Simulation summary

When VBrCl in P3m1 is calculated with PBEsol+SOC (remark: not the ground state), the largest spin moment on one atom is 2.638 μB and the largest orbital moment on one atom, in size is 0.021 μB.

When FeCu$_{2}$SiS$_{4}$ in I-42m is calculated with PBEsol+DMFT (remark: not the ground state), the largest lasting moment of a d shell in the paramagnet is 3.787 μB and the largest instantaneous moment of a d shell is 3.823 μB.

When D019 Fe3Sn in P63/mmc (-1% uniaxial strain along [1-100]) is calculated with HSE12, the magnetic moment is 2.23 μB/atom. Experiment gives Fe3Sn (P63/mmc) a net moment of 1.7 μB/atom (at 2 K, by SQUID magnetometry, on a single crystal).

When CaZn3In in I4mm is calculated with DFT (r2SCAN), the formation energy is -0.26 eV/atom.